First-principles data

crystal  space group  system  method  remark  result  measured
HfNbO4  Pc  -  MACE-MPA-0 (machine-learned potential)  -  G_Hill 68.52 GPa; Hill-averaged Young's modulus 184.5 GPa; VRH Poisson's ratio 0.346; polycrystalline longitudinal sound velocity 6.009 km s⁻¹; transverse acoustic velocity vT in polycrystalline form 2.915 km s⁻¹; Debye temperature from elastic wave velocities 431.9 K  -
KBiSn2O6  Amm2  -  SevenNet-l3i5 (machine-learned potential)  -  bulk elastic modulus 114 GPa  -
Cs3BiSbBr9  P3m1  -  PET-OMAD-S (machine-learned potential)  -  softest optical mode frequency at q = 0 (negative if unstable) 10.66 cm^-1  -
GaB3N3Sb  Cm  -  BLYP  doubtful: it includes the strain energy of another functional's geometry  heat of formation -0.17 eV per atom  -
NbW2MoSe8  Pmm2  -0.75% biaxial strain in the (010) plane  GFN1-xTB (tight binding)  -  strain energy per atom 1.034 meV atom⁻¹; average of the two in-plane principal stresses (tension taken as positive) -1.266 GPa  -
TaP  I41md  -4.5% uniaxial strain along [100], other dimensions held  PBEsol  -  computed band gap 0.00 eV  unstrained TaP (I41md): band gap = 0 eV (metallic, no gap)
AlCN2  P63/mmc  -  PBEsol  -  atomic volume 8.9 A^3/atom  -
ordered Sn0.5Si0.5O2  Cmmm  +1.6% biaxial strain in the (001) plane  rigid-ion Morse (force field)  -  atomic volume 10.3 A^3/atom  -